DFT results

crystal & space group & system & measured & theory & remark & result \\
\hline
NaLaZr₂O₆ & Imm2, No. 44 & under biaxial strain of +3.6% in the (001) plane & - & PBEsol & without LO-TO splitting & highest phonon wavenumber at q = 0 (without LO–TO splitting) 748 1/cm \\
CaLu2ZrCu4 & R-3m & +1.5% uniaxial strain along [0001] & - & PBE & - & cell volume per atom 19.8 Å3/atom \\
VCoSi & Pnma, No. 62 & under biaxial strain of +3% in the (001) plane & VCoSi (Pnma): a = 5.954, b = 3.596, c = 6.856 Å (293 K, diffraction, on the paper's own axes) & PBEsol & - & cell length a 6.068 Å; b lattice parameter 3.625 Å; c 6.607 Å; D_calc 6.304 g/cc; avg. NN distance r_NN 2.329 Å; shortest center-to-vertex distance in the Co coordination polyhedron 2.243 Å \\
BaFe₇O₉ & Pmm2, No. 25 & - & - & PBE+U & - & cell volume per atom 12.1 Å3/atom \\
Cu2NiBi & Fm-3m & - & - & optB88-vdW & - & computed bandgap 0.00 eV \\
AlNbO₄ & Pnc2, No. 30 & under biaxial strain of -2.25% in the (100) plane & - & MACE-MPA-0 (machine-learned potential) & - & lowest ω_opt(Γ) (< 0 if imaginary) 139.0 1/cm \\
HgTi₃ & Pm3̄m, No. 221 & - & - & PBE & doubtful & ⟨v_F⟩ 2.389 10⁵ m/s \\
TaNbCN & R3m & -1.5% biaxial strain in the (11-20) plane & - & LDA & - & c 15.06 Å; D_calc 11.89 g/cc; avg. NN distance r_NN 2.144 Å; shortest center-to-vertex distance in the Ta coordination polyhedron 2.125 Å; maximum distance from Ta to its first-shell neighbors 2.228 Å; strain perpendicular to the (112̄0) plane 1.063 % \\
MgCd₂Zn₃O₆ & Cm, No. 8 & ε_[001] = -1.5%, uniaxial & - & PBEsol & - & cell volume per atom 13.2 Å3/atom \\
CuSn₄ & Ccce, No. 68 & ε_[010] = -2%, uniaxial & - & PBEsol & - & density of states within about 0.2 eV of the Fermi energy 0.454 states/eV per atom \\
Co & I4/mmm, No. 139 & - & Co (Fm-3m): volume 11.17 Å³/atom (diffraction) & PBE & - & cell volume per atom 11.1 Å3/atom \\
ordered Hf₀.₅Ti₀.₅Si₂ & C2/m, No. 12 & - & - & PBE & - & density of states within about 0.4 eV of the Fermi energy 0.261 states/eV per atom \\
PbSi₅C₆ & P31m, No. 157 & - & - & GFN1-xTB (tight binding) & - & effective mass of electrons 0.74 m_e \\
β-PbO2 & P42/mnm & +1.6% uniaxial strain along [110] & - & PET-OMat-S (machine-learned potential) & - & lowest ω_opt(Γ) (< 0 if imaginary) 84.60 1/cm \\
LaBiAl₂O₆ & P4₂/mcm, No. 132 & - & - & PBE+D3 & doubtful: it includes the strain energy of another functional's geometry & relative energy vs. I4̄2m ordering 0.943 meV per atom \\
tetragonal Sr₂MgMoO₆ & - & - & - & PBE & - & E_f -2.76 eV atom⁻¹ \\
ordered Hf₀.₂₅Ti₀.₇₅O₂ & Cmmm, No. 65 & - & - & PBE & - & computed minimum direct band gap 2.043 eV \\
B11 TiAg & - & at p = 3 GPa & - & vdW-DF2 & - & computed bandgap 0.00 eV \\
BaCuF₄ & Cmc2₁, No. 36 & - & - & LAK & - & density of states within about 0.4 eV of the Fermi energy 0.321 states/eV per atom \\
Fe₂PtNi & P2/m, No. 10 & under biaxial strain of +1.5% in the (001) plane & - & PET-OMat-S (machine-learned potential) & - & strain energy 6.047 meV per atom; mean in-plane normal stress in the tension-positive convention 4.889 GPa \\
α-quartz SiO2 & P3221 & - & band gap 8.9 eV (α-quartz) & PBEsol & - & computed bandgap 5.70 eV \\
Si₈C₃Ge₅ & Cm, No. 8 & under biaxial strain of +1.2% in the (001) plane & - & PBEsol & doubtful & strain energy 2.574 meV per atom \\
CuAlSn₂P₄ & I4̄, No. 82 & - & - & PBE & doubtful: it includes the strain energy of another functional's geometry & E_f -0.21 eV atom⁻¹ \\
BaEuNi₄P₄ & C2/m, No. 12 & under biaxial strain of +2.4% in the (100) plane & - & PBEsol & - & net magnetization 0.70 μ_B/atom \\
Sc5AlIn2N8 & P2 & -2.25% biaxial strain in the (001) plane & - & SevenNet-0 (machine-learned potential) & - & cell volume per atom 11.1 Å3/atom \\
La₃Co₂Ni₁₁Si₂ & Cmmm, No. 65 & - & - & PBE & - & cell length a 5.145 Å; b lattice parameter 8.862 Å; c 11.40 Å \\
LuDyFe4 & F-43m & +1.2% biaxial strain in the (001) plane & - & MACE-MPA-0 (machine-learned potential) & - & strain energy 2.253 meV per atom; mean in-plane normal stress in the tension-positive convention 1.877 GPa \\
Ca₃CdO₄ & P4/mmm, No. 123 & - & - & PBEsol & - & lowest ω_opt(Γ) (< 0 if imaginary) 98.78 1/cm \\
PbSrRu₂O₆ & Amm2, No. 38 & - & - & MACE-MPA-0 (machine-learned potential) & without LO-TO splitting & highest phonon wavenumber at q = 0 (without LO–TO splitting) 511 1/cm \\
ordered SnS₀.₅Se₀.₅ & P4/mmm, No. 123 & - & - & PET-OMAD-S (machine-learned potential) & - & modulus of rigidity (Hill average) 22.06 GPa; polycrystalline Young's modulus (Hill) 57.34 GPa; elastic stiffness constant C11 78.14 GPa; elastic stiffness constant C12 58.92 GPa; elastic stiffness constant C13 6.23 GPa; elastic stiffness constant C33 130.8 GPa \\
NiAuSn8 & C222 & +3% biaxial strain in the (001) plane & - & r2SCAN & - & cell volume per atom 24.9 Å3/atom \\
Pb₂SnTiO₆ & Pmm2, No. 25 & - & - & LDA & - & hole effective mass m_h* harmonically averaged over directions 0.534 m_e \\